Calculated properties

DFT-r2SCAN gives Au2In2Bi (P-3m1) a calculated density of 10.99 g/cc, a mean nearest-neighbor separation of 2.834 angstrom, a unit cell dimension a of 4.583 angstrom, a length of lattice vector c of 6.914 angstrom and a mean bond length at the Bi site for 6-fold coordination of 3.096 angstrom.
As measured, BaSi2 (Pnma) has a formation enthalpy of -140 kJ/mol (powder, Knudsen effusion vapour pressures). DFT-r2SCAN predicts that BaSi2 (P6/mmm) has an E_f of -0.39 eV atom⁻¹.
DD-RSH-CAM+SOC predicts that YLuBi2O8 (C2) (1 + 1 superlattice) has a calculated energy gap of 3.46 eV.
SevenNet-0 (machine-learned potential) gives Ba1 Ga1 Ni2 (#166) a compression modulus of 52 GPa.